formula  symmetry  functional  remark  result  lab value
Ti2AlC MAX phase  -  rVV10  without LO-TO splitting  top zone-centre optical mode 627 cm-1  -
TiOBr  Pmmn  optB88-vdW  -  magnetic moment per atom 0.00 μB/atom  -
spinel ZnCr2Se4  -  B3LYP  -  local spin moment on Cr 2.99 μB  ordered moment = 3.04 μB (for Cr, at 1.5 K, by neutron diffraction, on a powder)
zirconium silicon sulfide  P4/nmm, no. 129  RPBE  -  V/N 17.5 Å³/atom  volume = 16.95 Å³/atom (diffraction)